DFT results

Cu$_6$ScZr (#25) was studied in r²SCAN, where its C$_{abs}$/V of a small sphere in water (400–700 nm) equals 18 μm²/μm³ and its C$_{abs}$/V of a small sphere in water (700–1350 nm) equals 5.8 μm²/μm³.
Within r²SCAN+U, CoO$_8$RuSr$_4$ (#65) is found to have a c-axis hole effective mass of 1.6 m0 and a m$_h$* (∥ a) of 1.7 m0.
Fe$_2$RuTi$_3$ (#123) was studied in r²SCAN, where its real part of the dielectric function at 633 nm equals 16 and its ε″(633 nm) equals 31.
ClHSSr (#12) was studied in r²SCAN+rVV10, where its hole effective mass along b equals 1.9 m0 and its m$_h$* (∥ a) equals 9.4 m0.
STe$_2$Ti$_2$ (#11) was studied in r²SCAN, where its spin contribution to the total magnetic moment with SOC equals 0.28 μB per formula unit.
Cd$_2$Po$_2$Rb$_2$S (#12) was studied in r²SCAN+rVV10, where its energy offset between the first and second valence bands equals 0.04 eV.
KCo3Fe(PO4)3 (Pnnm) was studied in r²SCAN+U, where its E$_{hull}$ equals 1 meV per atom and its calculated density equals 3.73 g/cc.
Within r²SCAN, Sr3Pt2Sn3 (Cmcm) is found to have a formation energy per atom of -0.87 eV/atom.
BiFeO$_3$ (#15) was studied in HSE06, where its max. abs. magnetic moment per Fe atom (within atomic spheres) equals 3.99 Bohr magnetons. In the lab, BiFeO3 (R3c) shows an ordered moment of 3.9 μB (for Fe, give or take 0.2, including the spin that spreads onto neighbouring oxygen, at 5 K, by inelastic neutron scattering, on a single crystal).
Nd2NF3 (C2/m) was studied in r²SCAN, where its shortest Nd–N distance equals 2.33 Å and its shortest Nd–F distance equals 2.38 Å.
Sb$_4$SeTe$_2$ (#166) was studied in r²SCAN+rVV10, where its real part of the dielectric function at 633 nm equals 13 and its ε″(633 nm) equals 44.
Cs$_4$NaO$_{12}$U$_3$ (#229) was studied in r²SCAN, where its Cs 5p PDOS per atom integrated over occupied states equals 5.9, its E$_F$-referenced center of mass of the occupied Cs 5p partial DOS equals -6.30 eV, its U 6d PDOS per atom integrated over occupied states equals 1.7, its E$_F$-referenced center of mass of the occupied U 6d partial DOS equals -3.11 eV, its U 5f PDOS per atom integrated over occupied states equals 2.5 and its E$_F$-referenced center of mass of the occupied U 5f partial DOS equals -1.79 eV.
AuGeZn (#216) was studied in r²SCAN, where its Bader partial charge averaged over Au sites equals -0.91 e, its Bader partial charge averaged over Zn sites equals 0.60 e and its Bader partial charge averaged over Ge sites equals 0.31 e.
Within r²SCAN+rVV10, kesterite AgCuSe$_4$SnZn is found to have an effective hole mass parallel to the ab plane of 0.69 m0 and a c-axis hole effective mass of 0.54 m0.
KRbSe$_5$ (#8) was studied in HSE06, where its calculated direct gap E$_g$^dir equals 1.83 eV and its calculated E$_g$ (with SOC) equals 1.46 eV.
Tl2BeI4 (P21) was studied in r²SCAN+rVV10, where its ⟨V$_{Bader}$⟩(Tl) equals 32.7 Å^3, its ⟨V$_{Bader}$⟩(Be) equals 2.6 Å^3 and its ⟨V$_{Bader}$⟩(I) equals 46.9 Å^3.